Computed values

## Mo3SSe3Te2 [Cm, #8]
PBE+D3(BJ) results
ΔH_f: -0.58 eV/atom

## ZrTiO4 (zirconium titanate) [Pmma, #51]
DFT (PBE) results
remark: doubtful: it includes the strain energy of another functional's geometry
ΔH_f: -3.19 eV/atom
expt.: ZrTiO4 (alloy, Pbcn): formation enthalpy -2024 kJ/mol (298 K, oxide-melt solution calorimetry)

## HfNi2GaAs [I4mm, #107]
DFT (PBEsol) results
remark: doubtful: it includes the strain energy of another functional's geometry
ΔH_f: -0.52 eV/atom

## Mo2SeTe3 [Pm, #6], two-dimensional crystal, 1 layer
PET-MAD-S 1.6 (machine-learned potential) results
remark: doubtful: it includes the strain energy of another functional's geometry
ΔH_f: -0.35 eV/atom

## SnSi3 [Fmm2]
MACE-MPA-0 (machine-learned potential) results
ΔH_f: 0.19 eV/atom

## antifluorite magnesium germanide
PBEsol+D3(BJ) results
ΔH_f: -0.30 eV/atom
expt.: formation enthalpy -115 kJ/mol (298 K, derived from thermodynamic data)

## Al2S3 (aluminium sulfide) [R-3c, #167]
DFT (PBEsol) results
ΔH_f: -1.11 eV/atom
expt.: Al2S3 (P61): formation enthalpy -172.9 kcal/mol (298 K, combustion microbomb calorimetry)

## MgSc3In3HfO12 [C2, #5]
DFT (PBE) results
ΔH_f: -2.55 eV/atom